Comparing methods with experiment: lattice constant a

C40 TaSi2 (P6222): calculated: GGA-PBE 4.807 Å; LDA 4.738 Å; r²SCAN 4.78 Å; GGA-PBEsol 4.765 Å | measured: 4.773 Å (CrSi2 type); 4.782 Å (CrSi2 type, hexagonal)
Mn3WO6 (R3): calculated: HSE 5.314 Å; r²SCAN 5.284 Å; GGA-PBEsol 5.204 Å | measured: 5.323 Å (Ni3TeO6-type, 290 K, hexagonal setting, combined synchrotron X-ray and neutron powder Rietveld refinement)
Sr4IrO6 (R-3c): calculated: r²SCAN 9.753 Å | measured: 9.734 Å (K4CdCl6 type); 9.74 Å (K4CdCl6 type, X-ray diffraction)
CeTe (Fm-3m): calculated: GGA-PBEsol 6.233 Å | measured: 6.361 Å; 6.35 Å (rock-salt)
K2PdC2 (P-3m1): calculated: HSE 5.157 Å; r²SCAN 5.113 Å; GGA-PBE 5.166 Å; LDA 4.959 Å; GGA-PBEsol 5.092 Å | measured: 5.106 Å (298 K, neutron powder diffraction)
GdCo2B2 (I4/mmm): calculated: GGA-PBEsol 3.518 Å | measured: 3.575 Å (ThCr2Si2 type); 3.573 Å (powder, X-ray diffraction); 3.571 Å (single crystal, 298 K); 3.577 Å (body-centred tetragonal, polycrystal, XRD Rietveld refinement)
tetragonal TiH2: calculated: r²SCAN 3.2 Å; GGA-PBEsol 3.177 Å; GGA-PBE 3.202 Å | measured: 3.193 Å (diffraction)
V3Hg (Pm-3n): calculated: GGA-PBEsol 4.877 Å | measured: 4.94 Å (A15)
tetragonal BiOI: calculated: GGA-PBE 4.031 Å; GGA-PBEsol 3.976 Å; rVV10 4.055 Å; HSE 3.985 Å; LDA 3.945 Å | measured: 3.985 Å (diffraction)
LiBSiO4 (I-4): calculated: GGA-PBE 4.441 Å; HSE 4.397 Å; GGA-PBEsol 4.407 Å; r²SCAN 4.391 Å | measured: 4.399 Å; 4.379 Å (single crystal, single-crystal diffraction)
hcp Gd (P63/mmc): calculated: GGA-PBE 3.644 Å; HSE 3.674 Å; LDA 3.478 Å; PBE0 3.676 Å; r²SCAN 3.639 Å | measured: 3.636 Å (diffraction); 3.634 Å (α, hP2, 298 K)
La3Au4 (R-3): calculated: r²SCAN 14.11 Å | measured: 14.038 Å (single crystal, 295 K, single-crystal X-ray diffraction)